Within RPBE, TiMoSi2 in Pmc21 (+2.25% biaxial strain in the (100) plane) is found to have a computed bandgap energy of 0.00 eV. NaI in Fm-3m was studied in GW (G₀W₀@PBE), where its computed bandgap energy equals 5.64 eV. Measurements on it find a band gap of 5.86 eV. 1T-SnSSe was studied in HSE06, where its computed bandgap energy equals 1.37 eV. Experimentally, SnSSe (alloy, P-3m1) has a band gap of 1.59 eV (nanostructure, diffuse reflectance). Within PBE0, Mo2Se3Te in P3m1 (-2% biaxial strain in the (0001) plane) is found to have a computed bandgap energy of 1.81 eV. Experiment gives Mo2Se3Te (alloy, P63/mmc) an optical gap of 1.42 eV (1 layer, photoluminescence peak).